{"compound": "ilmenite (iron(II) titanate)", "method": "BEEF-vdW", "Fe spin magnetic moment m_s [Bohr magnetons]": 3.37, "lab value": "ordered moment 4 μB (ilmenite, for Fe)"}
{"compound": "tetragonal diiron boride", "method": "RPBE", "Fe spin magnetic moment m_s [Bohr magnetons]": 2.02, "lab value": "ordered moment 1.9 μB (tetragonal CuAl2-type, for Fe)"}
{"compound": "L12-ordered Fe3Pt", "method": "rev-vdW-DF2", "Fe spin magnetic moment m_s [Bohr magnetons]": 2.70, "Pt spin magnetic moment m_s [Bohr magnetons]": 0.40, "lab value": "ordered moment 2.7 μB (ordered fcc, for Fe), ordered moment 0.5 μB (ordered fcc, for Pt)"}
{"compound": "CaFeSi2O6", "space_group": "C2/c", "method": "B3LYP", "Fe spin magnetic moment m_s [Bohr magnetons]": 3.45}
{"compound": "spinel iron chromium sulfide", "method": "BLYP", "Fe spin magnetic moment m_s [Bohr magnetons]": 3.04, "Cr spin magnetic moment m_s [Bohr magnetons]": 2.62, "lab value": "ordered moment 4.2 μB (for Fe, at 4.2 K, by neutron diffraction, on a powder), ordered moment 2.64 μB (for Cr, at 4 K, by neutron diffraction, on a powder)"}
{"compound": "SrFe2As2 (Sr-122)", "space_group": "I4/mmm", "method": "r2SCANh", "Fe spin magnetic moment m_s [Bohr magnetons]": 3.14, "lab value": "ordered moment 0.94 μB (for Fe)"}
{"compound": "L10 iron platinum", "method": "revPBE", "Fe spin magnetic moment m_s [Bohr magnetons]": 3.05, "Pt spin magnetic moment m_s [Bohr magnetons]": 0.38, "lab value": "ordered moment 2.8 μB (for Fe, by neutron diffraction, on a bulk sample)"}
{"compound": "mullite-type Bi2Fe4O9", "method": "r2SCANh", "Fe spin magnetic moment m_s [Bohr magnetons]": 3.94, "O spin magnetic moment m_s [Bohr magnetons]": 0.19, "lab value": "ordered moment 3.73 μB (single crystal, for Fe, 15 K, single-crystal neutron diffraction)"}
{"compound": "KFeO2 (potassium ferrite)", "space_group": "Pbca", "method": "r2SCAN+D3", "Fe spin magnetic moment m_s [Bohr magnetons]": 3.49, "lab value": "ordered moment 3.91 μB (for Fe, neutron powder diffraction)"}
{"compound": "full-Heusler Fe2VSn", "method": "rVV10", "Fe spin magnetic moment m_s [Bohr magnetons]": 1.37, "V spin magnetic moment m_s [Bohr magnetons]": 0.00}
{"compound": "triphylite (lithium iron phosphate)", "method": "r²SCAN", "Fe spin magnetic moment m_s [Bohr magnetons]": 3.40, "lab value": "ordered moment 3.8 μB (olivine, for Fe, neutron diffraction)"}
{"compound": "Ca3Fe2Si3O12", "space_group": "Ia-3d", "method": "r2SCAN+U", "Fe spin magnetic moment m_s [Bohr magnetons]": 4.07}
{"compound": "PbO-type iron telluride", "method": "rev-vdW-DF2", "Fe spin magnetic moment m_s [Bohr magnetons]": 2.06, "lab value": "ordered moment 2 μB (for Fe)"}
{"compound": "chalcopyrite copper iron sulfide", "method": "AM05", "Fe spin magnetic moment m_s [Bohr magnetons]": 2.68, "lab value": "ordered moment 3.9 μB (chalcopyrite, for Fe)"}
{"compound": "orthorhombic iron disilicide", "method": "AM05", "Fe spin magnetic moment m_s [Bohr magnetons]": 0.00}
{"compound": "FeV2O4", "space_group": "Fd-3m", "method": "r²SCAN", "Fe spin magnetic moment m_s [Bohr magnetons]": 3.52, "V spin magnetic moment m_s [Bohr magnetons]": 1.63, "lab value": "ordered moment 0.85 μB (spinel, for V)"}